DFT results

- CdMnO3 (space group I4/mcm), on the lattice of CdTiO3: DFT-HSE06 max. atomic spin moment m_s 3.076 μB
- Na₂SrMnP₂O₈ (space group P3̄m1), cell parameters taken from Na₂BaMnP₂O₈: DFT-HSE06 max. atomic spin moment m_s 4.623 μB
- PbMoF6 (space group P312), +1.5% uniaxial strain along [0001]: DFT (LDA) max. atomic spin moment m_s 1.624 μB
- FeCuAl (space group P4/nmm), 90° spin spiral: WC max. atomic spin moment m_s 1.621 μB, total energy with respect to the ferromagnetically initialised state 163.9 meV per Fe atom
- Sr₂UCu₂S₅ (space group C2/m), +4.5% [001]/[010] shear strain: optPBE-vdW max. atomic spin moment m_s 1.977 μB
- neptunium trichloride (NpCl₃) (space group P6₃/m): HSE06+SOC max. atomic spin moment m_s 3.620 μB, magnitude of the largest atomic orbital magnetic moment 5.530 μB
- NaMnO2 (space group P2/c), +1.5% uniaxial strain along [001], other dimensions held: DFT-r2SCAN max. atomic spin moment m_s 3.626 μB; vs measured: unstrained NaMnO2 (C2/m): ordered moment = 2.92 μB (for Mn, neutron powder diffraction)
- Cr2MoTe6 (space group C2/m), on the lattice of V2MoTe6: DFT-HSE06 (remark: doubtful) max. atomic spin moment m_s 3.093 μB
- Ni2GeO4 (space group Fd-3m): mBEEF max. atomic spin moment m_s 1.669 μB, median optical transition energy 7.899 eV; vs measured: ordered moment = 2.2 μB (cubic, for Ni, 4.2 K)
- PbVS₃ (space group Cmc2₁): DFT-r2SCAN max. atomic spin moment m_s 1.044 μB
- RbFe₂F₅ (space group Imma): PBE+U max. atomic spin moment m_s 3.790 μB
- Mo2InGaO8 (space group Imm2), at 5 GPa: DFT-HSE06 max. atomic spin moment m_s 1.050 μB